First-principles data

When SrAl2HfO6 in I-42m is calculated with SevenNet-l3i5 (machine-learned potential) (remark: without LO-TO splitting), the highest Γ-point phonon frequency is 729 1/cm.
We ran DFT-PBEsol on AgCuGa in I4mm and found that its E_form is -0.03 eV per atom.
We ran PBEsol+U on Ba2TiPbO6 in P4/mmm and found that its volume is 14.1 Å³/atom.
We ran PBE+U on BaCr7O12 in Im-3 and found that its E_form is -2.26 eV per atom.
We ran rev-vdW-DF2 on GeBiSb3Te7 in P3m1 ((0001)-plane biaxial strain: +2%) and found that its volume is 32.6 Å³/atom.
When Ti2AgCu in P4mm (+2.25% shear strain between [001] and [100]) is calculated with PET-OMat-S (machine-learned potential), the elastic strain energy is 2.054 meV per atom and the τ is 1.863 GPa.
When InAl2P2As in P3m1 is calculated with TPSS, the E_form is -0.43 eV per atom.
When BaIn2Al2 in Imm2 is calculated with PBEsol+SOC (remark: doubtful: it includes the strain energy of another functional's geometry), the E_form is -0.30 eV per atom.
We ran DFT-PBE on PrTl3 in Pm-3m (remark: not the ground state) and found that its density of states within about 0.2 eV of the Fermi energy is 1.472 states/eV per atom, its average Fermi velocity is 2.739 10⁵ m/s, its near-E_F spin polarization is 54.27 %, its Voigt–Reuss–Hill shear modulus is 22.44 GPa, its Young's modulus (Voigt–Reuss–Hill average) is 56.96 GPa and its elastic constant C11 is 62.85 GPa.
We ran DFT-r2SCAN on Pd8GeSi7 in Pm and found that its density of states within about 0.4 eV of the Fermi energy is 0.259 states/eV per atom.
We ran DFT-PBEsol on Ni3AgAl4 in Cmmm ((001)-plane biaxial strain: +0.75%) and found that its first-shell Ni bond distance (max.) is 3.153 angstrom and its relative change in the (001) interplanar spacing is -0.734 %.
When KNiHf2F11 in C2/m is calculated with DFT-r2SCAN, the net spin moment is 0.13 μB/atom.
We ran optB88-vdW on hexagonal GeSb2Te4 in R-3m and found that its volume is 32.0 Å³/atom.
We ran DFT-PBE on CuTaTe3 in Amm2 (remark: doubtful: it includes the strain energy of another functional's geometry) and found that its E_form is 0.10 eV per atom.
We ran DFT (LDA) on LaSe in Fm-3m (at the lattice parameters of LaS) and found that its density of states within about 0.2 eV of the Fermi energy is 0.527 states/eV per atom and its average Fermi velocity is 7.519 10⁵ m/s.
We ran DFT (LDA) on a 2D slab of BiOI (+3% uniaxial strain along the shortest lattice vector) and found that its CBM depth below vacuum is 5.04 eV.
We ran PET-OMAD-S (machine-learned potential) on ordered SnS0.2Te0.8 in I4/mmm ((001)-plane biaxial strain: +1%) and found that its elastic strain energy is 2.186 meV per atom and its average in-plane stress (tensile positive) is 1.167 GPa.
We ran revPBE+D3(BJ) on Ga4AlP5 in Imm2 (remark: doubtful) and found that its electron band mass is 0.35 m₀.
When Sc3InGa2N6 in C2/m (C2/m order with 53% unlike pairs) is calculated with DFT-r2SCAN, the E − E(C2 ordering) is -1.067 meV per atom.
As measured, CdTe (F-43m) has a band gap of 1.45 eV (298 K). We ran SCAN on CdTe and found that its theoretical minimum direct band gap is 1.007 eV.
We ran PBE0 on LiSrHfBiO6 in F-43m and found that its theoretical minimum direct band gap is 4.072 eV.
Experiment gives PbSnO3 (Fd-3m) a volume of 15.39 Å³/atom (diffraction). When cubic perovskite PbSnO3 is calculated with DFT-PBE, the volume is 14.3 Å³/atom.
We ran PBE+D3(BJ) on PbMg2I6 in R3m (-0.8% [0001] uniaxial strain) and found that its electron band mass is 0.62 m₀.
When Pb2GeSSe2 in Immm is calculated with SCAN, the theoretical minimum direct band gap is 0.156 eV.